(1 1 0)-oriented tetragonal AgCu4Zn5 surface (P4/mmm), 8.1 Å thick / r²SCAN+SOC / calculated energy band gap 0.00 eV
ZrTiNi2InSb (Fdd2) / HSEsol / calculated energy band gap 0.57 eV
orthorhombic BaAg2Te2 (Pnma) / DFT-HSE06 / calculated energy band gap 1.55 eV
orthorhombic HfCu2Ni (Pmn2_1) / DFT-r2SCAN / calculated energy band gap 0.00 eV
(0 0 1)-oriented monoclinic Zr3CoBi surface (P2_1/m), 13.9 Å thick / AM05 / calculated energy band gap 0.00 eV
rhombohedral BiAsSe3 (R3m), 2D sheet, 1-layer / optB88-vdW / calculated energy band gap 0.78 eV
zircon-type ZrSiO4 / SCAN+rVV10 / calculated energy band gap 5.26 eV [lab value: band gap = 7.1 eV (estimate from synchrotron-excited luminescence spectra)]
monoclinic KLaHf2O6 (C2/m) / r²SCAN-L / calculated energy band gap 3.89 eV